First-principles data

- Mg4 Mn1 S1 Te4 (100) [I-4], 19.7 Å film: r²SCAN electron affinity 3.83 eV
- Y3MnAl3Ge2 [P-62m]: HSE (remark: not the ground state) magnetic moment 0.35 μB/atom
- Th2NSbO [I-4m2], (100) surface, 8.0 Å film: LDA (remark: doubtful: it includes the strain energy of another functional's geometry) surface energy 1.52 J/m2
- Bi2 Pd1 [Fm-3m]: PET-MAD-S 1.6 (machine-learned potential) formation energy -0.20 eV/atom
- Au1 Ca1 Ga1 In1 [C2/m]: LDA (remark: doubtful: it includes the strain energy of another functional's geometry) formation energy -0.63 eV/atom
- Se4 Zr3, thin (001)-oriented layer, about 12 Å thick, with Te for the outermost Se: HISS work function 4.76 eV
- CsCl-type RuAl: r²SCAN volume 13.3 Å³/atom [observed: volume = 13.39 Å³/atom (diffraction)]
- Zn2NBr [Pna21], (100) surface, 15.5 Å film: LDA electron affinity 4.50 eV
- Pb4 Se3 Te1 [I4/mmm], neutral antisite Se on the Te sublattice (Se_Te), 32-atom cell: HSE calculated widest gap near the Fermi level 0.707 eV, calculated gap between filled and empty levels 0.707 eV
- Au3 Rh2 Y3 (10-10) [P-62m], 12.3 Å film: HISS (remark: doubtful: it includes the strain energy of another functional's geometry) surface energy 1.50 J/m2
- ZrTa2Ir2Ga2 [R-3m], neutral Ir-on-Ta antisite, 28-atom cell, from the pure elements: HSE (remark: doubtful: it includes the strain energy of another functional's geometry) formation energy 0.19 eV
- TaNbMoP3 [Cm], neutral Ta-on-Mo antisite, 36-atom cell, from the pure elements: HSE (remark: doubtful: it includes the strain energy of another functional's geometry) formation energy -1.01 eV
- B1 Ba1 Cu1 Se3 (100) [C2/m], 15.4 Å film: GGA-PBEsol (remark: doubtful: the cells may differ in a second way, such as a distortion that only some of them made, so their differences needn't come from the stated change) surface energy 0.36 J/m2
- Mg1 Pd2 Zn1 [I4/mmm], neutral Zn vacancy (V_Zn), 32-atom cell: HSE density of states within about 0.4 eV of the Fermi level 0.206 states/eV per atom
- fluorite-type NiSi2, In-for-Ni substitution (In_Ni), 1 in 16: LDA (remark: doubtful: it includes the strain energy of another functional's geometry) substitution energy 4.93 eV
- Co2 Nb8 Rh1 Sb4 [I-42m], neutral Sb vacancy (V_Sb), 30-atom cell: r²SCAN mean outward shift of the defect site's first shell of neighbours -0.319 Å, largest shift of a host atom 2.634 Å
- Ga1 In5 Se2 Te4 [P3m1], neutral Te vacancy (V_Te) (site 4 of 4), 36-atom cell, from the pure elements: GGA-PBEsol formation energy 1.25 eV
- Co1 Nb8 (100) [I4/mmm], 19.2 Å film: HSE (remark: doubtful: the cells may be in different spin or electronic states, so their differences needn't come from the stated change) work function 3.64 eV
- Au1 Nb8 [I4/mmm]: HSE (remark: doubtful: it includes the strain energy of another functional's geometry) formation energy -0.07 eV/atom
- Na4CoO4 [P-1], neutral O vacancy (site 3 of 4), 36-atom cell, from the pure elements: GGA-PBEsol (remark: not the ground state) formation energy 2.64 eV
- Hg2 S1 Te2 Zn1 [P3m1]: GGA-PBEsol elastic constant C44 13.89 GPa, Poisson's ratio (Hill average) 0.351, longitudinal speed of sound in a polycrystal 3.141 km/s, transverse speed of sound in a polycrystal 1.504 km/s, elastic Debye temperature 163.8 K
- Cu2 La2 O5 [Pbam], Hf-for-La substitution (Hf_La), 1 in 8: GGA-PBEsol density of states within about 0.4 eV of the Fermi level 0.268 states/eV per atom
- Ag3 Ga3 Mg1, thin (10-11)-oriented layer, about 13 Å thick (on the ordered crystal's own axes), with Cu for the outermost Ag: r²SCAN work function 4.32 eV
- B2 Nb4 S1 Sn1 (11-20) [P-6m2], 8.2 Å film: LDA work function 4.02 eV
- S4 Sn1 Ti1 (001) [P21/c], 12.2 Å film: HISS ionization potential 6.19 eV
- In3 S6 Sc1 (010) [P21/m], 3.8 Å film: LDA (remark: doubtful: it includes the strain energy of another functional's geometry) surface energy 0.41 J/m2
- Cl2 O1 Os1 [Immm]: TM (remark: doubtful) density of states within about 0.4 eV of the Fermi level 0.256 states/eV per atom
- Br2 F1 K1 Sn1 [P21/m]: r2SCAN+D3(BJ) volume 27.1 Å³/atom
- Ag6 Pd7 [R-3m]: EAM (force field) bulk modulus 138 GPa
- Mn4 P2 Sc1 [P42/mnm]: GGA-PBEsol volume 11.9 Å³/atom
- In4 La2 Mg1 Zn3 [C222], Ge-for-In substitution (Ge_In) (site 2 of 3), 1 in 12: r²SCAN density of states within about 0.4 eV of the Fermi level 0.320 states/eV per atom
- Al4 As5 Ga3 P2 [R3m], Ge-for-As substitution (Ge_As) (site 1 of 5), 1 in 15: r²SCAN lattice constant a 3.965 Å, lattice constant c 68.30 Å, mean distance from the doped site to its 4 nearest neighbours 2.425 Å, change in volume per atom 0.101 %